First-principles data

CsCl-type NiMn, (110)-oriented surface, slab thickness = 8.1 Å | vdW-DF2 | density of states within about 0.2 eV of the Fermi level: 0.560 states/eV per atom | spin polarisation near the Fermi level: -31.50 % | largest spin moment on one atom: 3.810 μB
W3MoS4Se4 (space group Pmm2), Te substituting for Se (site 1 of 2), 1 in 8 | SevenNet-0 (machine-learned potential) (remark: doubtful: it includes the strain energy of another functional's geometry) | substitution energy: 0.80 eV
cadmium thiogallate (space group Ama2) | GGA-PBEsol | mean electron effective mass: 0.21 m_e; vs expt.: CdGa2S4 (I-4): electron mass = 0.21 m_e (single crystal, along c, 10 K, analysis of measured exciton spectra)
ZrCuInBi (space group P4/nmm), (100)-oriented surface, slab thickness = 8.4 Å | GGA-PBE | mean distance to the nearest neighbour: 2.787 Å | distance between the film's outermost nuclei: 7.401 Å | shortest distance between two atoms: 2.528 Å
B$_{2}$Al$_{3}$P$_{4}$As (space group R3m), neutral P-site vacancy (V$_{\mathrm{P}}$) (site 3 of 4), 40-atom host supercell | DFT-LDA (remark: doubtful: the moment doesn't fit the electron count, so bands are partly filled on this k-mesh) | net spin moment of the cell: 0.778 μB | largest spin moment on one atom: 0.388 μB
FeNiS4 (space group P2/m), (110) surface, 5.4 Å film | optB88-vdW (remark: doubtful: it includes the strain energy of another functional's geometry) | surface energy: 0.64 J/m2
rorisite (CaFCl) (space group P4/nmm) | WC | volume: 16.8 Å³/atom; vs expt.: volume = 17.23 Å³/atom (diffraction)
TiSi (space group Cmmm), (010) surface, 8.2 Å film | WC | calculated band gap: 0.00 eV; vs expt.: bulk TiSi (Pnma): band gap = 0 eV (metallic, no gap)
ordered FeTe$_{0.5}$S$_{1.5}$ (space group Pm) | GGA-PBE (remark: doubtful: it includes the strain energy of another functional's geometry) | energy of mixing from FeTe2 and FeS2 in the Pnnm structure: 88.41 meV/atom
Ga2S2Te (space group I41md), neutral Ga-on-Te antisite, 30-atom cell | GGA-PBEsol | net spin moment of the cell: 1 μB | largest spin moment on one atom: 0.188 μB
ordered Hf$_{0.5}$Zr$_{0.5}$C (space group P4/mmm), (110)-oriented surface, slab thickness = 9.3 Å | GGA-PBE | work function: 3.97 eV
CrVO4-type indium phosphate | GGA-PBEsol | mean electronic relative permittivity: 3.251 | long-wavelength refractive index (mean over directions): 1.803; vs expt.: refractive index = 1.623 (orthorhombic, greatest principal value)
Hf3ZrSSe7 (space group Cm) | PET-MAD-S 1.6+D3(BJ) (machine-learned potential) | shear modulus (Hill average): 22.21 GPa | Young's modulus (Hill average): 54.38 GPa | Poisson's ratio (Hill average): 0.224
ordered HfSi$_{0.5}$Ge$_{0.5}$O$_{4}$ (space group Cm) | GGA-PBEsol (remark: doubtful: it includes the strain energy of another functional's geometry) | formation energy: -2.74 eV/atom
ordered In$_{1.5}$Al$_{0.5}$O$_{3}$ (space group Cm) | GGA-PBE | mean distance from In to its 4 nearest neighbours: 2.112 Å
8H-zinc sulphide, Br dopant on a S site (Br$_{\mathrm{S}}$) (site 4 of 4), 1-in-24 replacement | GGA-PBEsol | lattice constant a: 3.813 Å | lattice constant c: 24.98 Å | mean distance from the doped site to its 4 nearest neighbours: 2.624 Å | change in volume per atom: 2.326 %